Simulation summary

Ag3Sb (Pmm2), +0.5% biaxial strain in the (001) plane
functional: PET-OMAD-S (machine-learned potential)
volume: 18.9 Å³/atom
measured: unstrained Ag3Sb (Pmm2): volume = 18.69 Å³/atom (diffraction)

CoPdSi2 (P21), +1% biaxial strain in the (001) plane
functional: SevenNet-0 (machine-learned potential)
volume: 12.7 Å³/atom

Sn4CdSTe4 (R3m)
functional: SevenNet-0 (machine-learned potential)
volume: 30.1 Å³/atom

GaAlN2 (P4/mmm)
functional: PET-OMAD-S (machine-learned potential)
volume: 8.9 Å³/atom

LiAgGa2S4 (I-42m), +2.4% biaxial strain in the (001) plane
functional: PET-OMat-S+D3(BJ) (machine-learned potential)
volume: 20.6 Å³/atom

NbTi2Mo3N6 (P3m1)
functional: r²SCAN
volume: 10.0 Å³/atom

Ag2CuSn (Pm), -1.6% [010] uniaxial strain
functional: GGA-PBE
volume: 17.9 Å³/atom

Cr3Si-type Ti3Pt, -1.5% [111] uniaxial strain
functional: GGA-PBE
volume: 15.9 Å³/atom
measured: unstrained Ti3Pt (Pm-3n): volume = 15.91 Å³/atom (diffraction)

Ag3Cu3Sn2 (Pm), -0.8% [001] uniaxial strain
functional: PET-OMat-S (machine-learned potential)
volume: 17.1 Å³/atom

GeC3O8 (C2)
functional: SCAN
volume: 8.7 Å³/atom

ScGe2SbTe5 (P3m1), biaxially strained by +1.5% in the (0001) plane
functional: rev-vdW-DF2
volume: 29.7 Å³/atom

SnSi7 (R3), -1.5% biaxial strain in the (11-20) plane
functional: PET-OMat-S (machine-learned potential)
volume: 19.5 Å³/atom

barium aluminum tantalate (P4/mmm)
functional: r²SCAN
volume: 12.9 Å³/atom

ordered W0.5Mo0.5Se2 (P-6m2)
functional: DFT-LDA
volume: 19.4 Å³/atom

TaSbO5 (I4mm), at 10 GPa
functional: GGA-PBE
volume: 17.5 Å³/atom

CuAu-ordered GaSb0.5As0.5
functional: PW91
volume: 27.3 Å³/atom